{"compound": "orthorhombic VCrBC", "space_group": "Cmcm", "method": "r2SCAN", "net spin moment [μB/atom]": 0.00}
{"compound": "rhombohedral MgHfN₂", "space_group": "R3̄m", "method": "HSE06", "atomic volume [A^3/atom]": 11.2}
{"compound": "orthorhombic Na₅Cu₂Cl₈", "space_group": "Immm", "method": "r²SCAN+rVV10", "net spin moment [μB/atom]": 0.07}
{"compound": "triclinic ditellurium bromide", "space_group": "P1̄", "method": "rev-vdW-DF2", "enthalpy of formation [eV per atom]": -0.04, "experiment": "Te2Br (phase not stated): formation enthalpy -48.2 kJ/mol (298 K, e.m.f. of galvanic cells)"}
{"compound": "monoclinic Gd₂Y₃P₄", "space_group": "C2/m", "method": "r2SCAN", "net spin moment [μB/atom]": 0.00}
{"compound": "tetragonal LuMnGe", "space_group": "P4/nmm", "method": "r2SCAN", "net spin moment [μB/atom]": 0.00}
{"compound": "Al2O2BrCl", "space_group": "Pmm2", "method": "r²SCAN+rVV10", "net spin moment [μB/atom]": 0.00}
{"compound": "hexagonal ZrBi", "space_group": "P6₃/mmc", "method": "PBE", "atomic volume [A^3/atom]": 27.6, "experiment": "ZrBi (Cmcm): volume 24.80 Å³/atom (293 K, diffraction)"}
{"compound": "monoclinic ThTiGeO₆", "space_group": "Cm", "method": "PBEsol", "volumetric mass density [g/cc]": 6.59}
{"compound": "orthorhombic ZrNb₂Ni₂B₄", "space_group": "Immm", "method": "r2SCAN", "K0 [GPa]": 249}
{"compound": "tetragonal K₄BaTe₃", "space_group": "I4/mcm", "method": "PBE", "net spin moment [μB/atom]": 0.00}
{"compound": "triclinic Ga₂P₃O₉F₃", "space_group": "P1", "method": "PBE", "enthalpy of formation [eV per atom]": -2.22}